First-principles data

HSE06@PBE predicts that elpasolite cesium silver antimony chloride (+3.6% shear strain between [110] and [001]) has a theoretical electronic band gap of 2.1 eV.

In the lab, ZnS (P63mc) shows a band gap of 3.83 eV (8H). HSE06@PBE predicts that 8H-ZnS (space group P63mc) has a theoretical lowest direct bandgap of 3.425 eV.

DFT-PBEsol gives PdSiW (space group #8) a density of states within about 0.4 eV of the Fermi energy of 0.560 states/eV per atom.

SevenNet-0+D3(BJ) (machine-learned potential) predicts that Al₃GaO₆ (space group #148) (R-3 order with 50% unlike pairs) has a heat of formation of -2.8 eV/atom.

TPSS gives cubic ReO3 (space group Pm-3m) (+0.5% biaxial strain in the (110) plane) an avg. Fermi velocity v_F of 8.435 10⁵ m/s, an energy difference ΔE with respect to the unstrained lattice of 0.800 meV per atom and a ⟨σ_∥⟩ (tension positive) of 2.182 GPa.

As measured, unstrained Mn3TeO6 (R-3) has a volume of 12.11 Å³/atom (293 K, diffraction). MACE-MPA-0 (machine-learned potential) predicts that manganese orthotellurate (space group #148) (+1% biaxial strain in the (0001) plane) (remark: not the ground state) has an average volume per atom of 13 Å^3/atom.

PET-MAD-S 1.6 (machine-learned potential) gives Al₂Nb (space group #225) an average volume per atom of 20 Å^3/atom.

vdW-DF-C09 predicts that HgCuAs (space group P4/nmm) (at 3 GPa) has a density of states within about 0.2 eV of the Fermi energy of 0.333 states/eV per atom.

DFT-PBE predicts that ZrNiC2 (space group Pnma) has a magnetization M of 0.0 μB/atom.

DFT (r2SCAN) gives an atomically thin sheet of molybdenum diselenide (remark: doubtful) a density of states within about 0.2 eV of the Fermi energy of 0.460 states/eV per atom.

DFT-PBEsol gives BInNSb (space group #156) a N(E_F) of 0.157 states/eV per atom.

DFT-PBEsol predicts that AgBr₂K (space group #164) has an average volume per atom of 28 Å^3/atom.

DFT-PBEsol predicts that GePd₂Pt₂Si₃ (space group #6) (-1.5% uniaxial strain along [001]) has a density of states within about 0.4 eV of the Fermi energy of 0.249 states/eV per atom, an energy difference ΔE with respect to the unstrained lattice of 1.806 meV per atom and a uniaxial stress (tension positive) of -2.394 GPa.

EAM (force field) gives TiW (space group #65) (-0.8% biaxial strain in the (010) plane) an average volume per atom of 17 Å^3/atom.

PET-OMAD-S (machine-learned potential) predicts that C₃Ge₃PbSi₅ (space group #156) has an average volume per atom of 17 Å^3/atom.

DFT (LDA) predicts that AsGaInSb (space group #160) (-0.75% uniaxial strain along [11-20]) has a theoretical electronic band gap of 0.0 eV.